PbLu2Se4 (I41/amd) was studied in HSE06+D3, where its volume equals 27 Å³/atom.
Within r²SCAN+U, FeOsF8 (C2/m) is found to have a volume of 13 Å³/atom.
Within DFT (PBE), ZrGeTe (P4/nmm) is found to have a volume of 23 Å³/atom. In the lab, it shows a volume of 21.42 Å³/atom (diffraction).
Fe8Si3O16 (P1) was studied in r²SCAN+U, where its volume equals 11 Å³/atom.
BaPbF4 (P4/nmm) was studied in HSE06+D3, where its volume equals 17 Å³/atom.
Within r2SCAN meta-GGA, NaBC5 (Pm) is found to have a volume of 11 Å³/atom.
Within r2SCAN meta-GGA, CsPdF3 (Pm-3m) is found to have a volume of 17 Å³/atom.
Within r²SCAN+rVV10, KFe2P2 (I4/mmm) is found to have a volume of 19 Å³/atom.
Within r²SCAN+D4, MoTe2 (P-3m1) (no spin) is found to have a volume of 26 Å³/atom. When MoTe2 (P63/mmc) is measured, the volume is 24.96 Å³/atom (diffraction).
Within r²SCAN+rVV10, BaAgCuTe2 (Pnma) is found to have a volume of 27 Å³/atom.
Fe8CoGa (P4/m) was studied in r2SCAN meta-GGA, where its volume equals 12 Å³/atom.
Within r²SCAN+rVV10, Li2CoS2 (I-4m2) is found to have a volume of 16 Å³/atom.
Ti2S3 (Cmc21) was studied in r2SCAN meta-GGA, where its volume equals 18 Å³/atom.
Within r²SCAN+rVV10, Cs2GeCl6 (Fm-3m) is found to have a volume of 29 Å³/atom. When it is measured, the volume is 29.56 Å³/atom (diffraction).
Within r²SCAN+rVV10, Gd2OBr2 (P-3m1) is found to have a volume of 23 Å³/atom.
HfMo5Si4 (Amm2) was studied in DFT (PBE), where its volume equals 15 Å³/atom.
Within DFT (PBE), CeB4 (P4/mbm) is found to have a volume of 10 Å³/atom. Experiment gives CeB4 (P4/mbm) a volume of 10.64 Å³/atom (diffraction).
Within r2SCAN meta-GGA, Mg3V2O5 (P2_1/m) is found to have a volume of 10 Å³/atom.
KFe2SbO5 (C2/c) was studied in r²SCAN+U, where its volume equals 15 Å³/atom.
Within r²SCAN+U, RbAgNi2F6 (R32) is found to have a volume of 13 Å³/atom.
Within r2SCAN meta-GGA, Tl8Bi2O7 (P2) (no spin) is found to have a volume of 23 Å³/atom.
La2C6Sb (P-3m1) was studied in r²SCAN+rVV10, where its volume equals 16 Å³/atom.
Within r²SCAN+rVV10, Ag2PbO2 (C2/c) is found to have a volume of 17 Å³/atom. Measurements on it find a volume of 17.30 Å³/atom (diffraction).
Within r²SCAN+rVV10, RbPbBrCl2 (P4/mbm) is found to have a volume of 35 Å³/atom.
Cs2CdGeI6 (R3m) was studied in r2SCAN meta-GGA, where its volume equals 43 Å³/atom.
Within DFT (PBE), VAu3 (Pm-3m) is found to have a volume of 17 Å³/atom.
Within r²SCAN+rVV10, Rb7Br9 (P2/m) is found to have a volume of 40 Å³/atom.
Within r2SCAN meta-GGA, CaBiO3 (P3) is found to have a volume of 14 Å³/atom.
Na3PrO3 (P6_3/mmc) was studied in r2SCAN meta-GGA, where its volume equals 17 Å³/atom.
Co2S3 (R3) was studied in r2SCAN meta-GGA, where its volume equals 16 Å³/atom.
Within DFT (PBE), ScTi4PdBi2 (I4/mcm) is found to have a volume of 20 Å³/atom.
MgBeH4 (I-4) was studied in HSE06 hybrid DFT, where its volume equals 11 Å³/atom.